Computed values

## Cu3Ni6Ru4Co2 [No. 12]
N12 results
electronic density of states near the Fermi level (within about 0.4 eV): 1.241 states/eV per atom
electron spin polarization in an energy window around EF: -6.56 %
maximum local spin moment: 0.608 Bohr magnetons

## C4Si [No. 160], [0001] axis strained uniaxially by -1.2%
r2SCAN results
CBM effective mass: 0.43 mₑ

## bcc tantalum, (111)-plane biaxial strain: +1%, cell clamped out of plane
PET-MAD-S 1.6 (machine-learned potential) results
E(ε) − E(0): 3.492 meV per atom
mean in-plane stress (negative in compression): 3.006 GPa

## Sn2Si2SbPAs2 [No. 5]
PBEsol results
mean atomic volume: 23.8 Å³ per atom

## NiRu2Mo [No. 123], [100] axis strained uniaxially by +1.6%
HSE06 results
calculated band gap: 0.00 eV

## Nb3GaC2 [P63/mmc]
HSE03 results
calculated band gap: 0.00 eV

## AlCoPt [No. 12]
LDA results
remark: doubtful: it includes the strain energy of another functional's geometry
heat of formation: -0.61 eV per atom

## Ga2TeSe [No. 164], at 4 GPa
LDA results
mean atomic volume: 23.9 Å³ per atom

## Cu3Sr2O5 [No. 65], [100] axis strained uniaxially by -1.6%
r2SCAN results
unit-cell edge length a: 3.853 angstrom
cell parameter along the b axis: 19.51 angstrom
cell parameter along the c axis: 3.478 angstrom
D_calc: 5.663 g/cm³
nearest-neighbor distance averaged over all atoms: 2.042 angstrom
minimum distance from Cu to its nearest neighbors: 1.893 angstrom
experiment: Cu3Sr2O5 (Cmmm): a = 3.929 Å (290 K, powder X-ray diffraction, on the paper's own axes)

## Ir3Fe [No. 221], [110] axis strained uniaxially by +1.5%
PBEsol+SOC results
total magnetic moment per atom: 0.00 μ_B/atom

## delafossite CuLaO2, (10-10)-plane biaxial strain: +1.6%, cell clamped out of plane
PBEsol results
E(ε) − E(0): 6.764 meV per atom
mean in-plane stress (negative in compression): 3.948 GPa

## MnRbC3N3 [No. 225], at the lattice parameters of CsMnC3N3
MN15-L results
electronic density of states near the Fermi level (within about 0.4 eV): 0.213 states/eV per atom
electron spin polarization in an energy window around EF: -100 %
maximum local spin moment: 1.774 Bohr magnetons

## Ti2I5Br [No. 38]
PBEsol+DMFT results
largest screened d-shell local moment in the paramagnetic phase: 0.691 Bohr magnetons
largest instantaneous d-electron local moment: 1.547 Bohr magnetons
quasiparticle mass renormalization: 1.812

## Eu2Cs2PAs [No. 99], at the lattice parameters of Cs2Ca2PAs
HSE06 results
total magnetic moment per atom: 2.33 μ_B/atom

## barium hexafluorosilicate [No. 148], at the lattice parameters of SrSiF6
PBEsol results
CBM effective mass: 0.53 mₑ

## HgCrO2 [No. 166], ↑↓↑↓ spin order
HSE06 results
calculated band gap: 0.00 eV

## Ni4Pd3Fe [No. 71]
PET-OMat-S (machine-learned potential) results
bulk elastic modulus: 111 GPa

## Sc4Se3Te3 [No. 166]
rev-vdW-DF2 results
calculated minimum direct band gap: 0.873 eV

## HgMgS2 [No. 26]
PBEsol results
mean atomic volume: 23.9 Å³ per atom

## CsLaSn2O6 [P4/mmm]
r2SCAN results
heat of formation: -2.33 eV per atom

## TiLa3O4Cl5 [No. 62], ε_biax = -3% in the (100) plane
PBEsol results
calculated band gap: 3.53 eV

## Ag2CuInS4 [I-42m], +1.6% biaxial strain in the (001) plane, other dimensions held
PBEsol+DMFT results
largest screened d-shell local moment in the paramagnetic phase: 0.029 Bohr magnetons
largest instantaneous d-electron local moment: 0.450 Bohr magnetons
quasiparticle mass renormalization: 1.006

## wurtz-stannite copper zinc germanium selenide, ε_biax = -1.6% in the (100) plane
PBEsol results
E(ε) − E(0): 4.289 meV per atom
mean in-plane stress (negative in compression): -1.938 GPa

## GaPu [No. 221]
PBEsol results
bulk elastic modulus: 71 GPa

## C2H8N2 [No. 14], at 2 GPa
rVV10 results
CBM effective mass: 0.59 mₑ

## β-acetonitrile (C2H3N)
r2SCAN+D3(BJ) results
mean atomic volume: 9.5 Å³ per atom
experiment: volume 10.74 Å³/atom (206 K, diffraction)

## aluminum arsenate [No. 5]
HSE06 results
energy relative to the ordered C2221 structure: 188.9 meV per atom

## MgCdZn2Se2S2 [Cm]
HSE06 results
lowest optical phonon frequency at Γ (imaginary shown as negative): 44.34 cm⁻¹

## BiCd2PS6 [No. 36]
PBEsol results
mean atomic volume: 23.5 Å³ per atom

## PbPd6Sb [No. 12], ordered variant in P4/mmm
PBEsol results
mean atomic volume: 16.1 Å³ per atom

## ZnLiRbTe2 [No. 119]
EV93 results
CBM effective mass: 0.23 mₑ

## Al2SSeTe [Cm]
SevenNet-l3i5 (machine-learned potential) results
bulk elastic modulus: 24 GPa